{"formula": "CaSrTe2", "sg": "No. 123", "xc": "MACE-MPA-0 (machine-learned potential)", "atomic volume [Å³ per atom]": 35.5}
{"formula": "PdPtHgTe3", "sg": "C2/m", "xc": "PET-OMat-S (machine-learned potential)", "atomic volume [Å³ per atom]": 25.5}
{"formula": "InTe", "sg": "Fm-3m", "xc": "PET-OMAD-S (machine-learned potential)", "atomic volume [Å³ per atom]": 29.0, "observed": "volume = 29.22 Å³/atom (diffraction)"}
{"formula": "WC-type NNb", "xc": "DFT-PBE", "atomic volume [Å³ per atom]": 10.9, "observed": "volume = 10.44 Å³/atom (diffraction)"}
{"formula": "orthorhombic InS", "xc": "DFT-PBEsol", "atomic volume [Å³ per atom]": 22.9, "observed": "volume = 23.29 Å³/atom (diffraction)"}
{"formula": "CdZn3Se2Te2", "sg": "Cmm2", "xc": "DFT-PBE", "atomic volume [Å³ per atom]": 28.0}
{"formula": "HgSeTeZn", "sg": "No. 8", "xc": "PET-MAD-S 1.6 (machine-learned potential)", "atomic volume [Å³ per atom]": 28.9}
{"formula": "SbScSe2Te", "sg": "No. 160", "xc": "DFT (LDA)", "atomic volume [Å³ per atom]": 26.1}
{"formula": "hexagonal Li3P", "sg": "No. 194", "xc": "MACE-MPA-0+D3(BJ) (machine-learned potential)", "atomic volume [Å³ per atom]": 13.6, "observed": "volume = 14.63 Å³/atom (167 K, diffraction)"}
{"formula": "C4NbTa3", "sg": "No. 221", "xc": "PET-OMAD-S (machine-learned potential)", "atomic volume [Å³ per atom]": 11.0}
{"formula": "HfMo2Se8W", "sg": "No. 25", "xc": "PBE+D3(BJ)", "atomic volume [Å³ per atom]": 20.6}
{"formula": "SnSi11", "sg": "P1", "xc": "RPBE", "atomic volume [Å³ per atom]": 21.9}
{"formula": "HfSi8Ti2V", "sg": "No. 8", "xc": "DFT (r2SCAN)", "atomic volume [Å³ per atom]": 14.4}
{"formula": "PbO-type FeTe", "xc": "PBE+D3(BJ)", "atomic volume [Å³ per atom]": 20.4, "observed": "FeTe (P63/mmc): volume = 17.67 Å³/atom (diffraction)"}
{"formula": "Si8TaW2Zr", "sg": "No. 21", "xc": "PET-MAD-S 1.6 (machine-learned potential)", "atomic volume [Å³ per atom]": 14.2}
{"formula": "cubic SrTiO3", "sg": "Pm-3m", "xc": "rigid-ion Morse (force field)", "atomic volume [Å³ per atom]": 12.1, "observed": "volume = 11.91 Å³/atom (diffraction)"}
{"formula": "PtSb3Sr", "sg": "No. 42", "xc": "MACE-MPA-0 (machine-learned potential)", "atomic volume [Å³ per atom]": 27.8}
{"formula": "AsGa2P", "sg": "No. 156", "xc": "DFT (LDA)", "atomic volume [Å³ per atom]": 20.9}
{"formula": "CoFe2Ni3", "sg": "No. 5", "xc": "PET-OMat-S (machine-learned potential)", "atomic volume [Å³ per atom]": 11.1}
{"formula": "Cd2HgSeTe2", "sg": "P3m1", "xc": "Stillinger-Weber (force field)", "atomic volume [Å³ per atom]": 31.9}
{"formula": "HfO8TiZr2", "sg": "No. 21", "xc": "vdW-DF-cx", "atomic volume [Å³ per atom]": 13.5}
{"formula": "IrNi2Pt4RuSi8", "sg": "No. 8", "xc": "SevenNet-0 (machine-learned potential)", "atomic volume [Å³ per atom]": 14.3}
{"formula": "Ge3Si", "sg": "No. 44", "xc": "DFT-PBEsol", "atomic volume [Å³ per atom]": 22.0}
{"formula": "BaCdFe2O6Sr2", "sg": "No. 8", "xc": "SevenNet-l3i5 (machine-learned potential)", "atomic volume [Å³ per atom]": 15.5}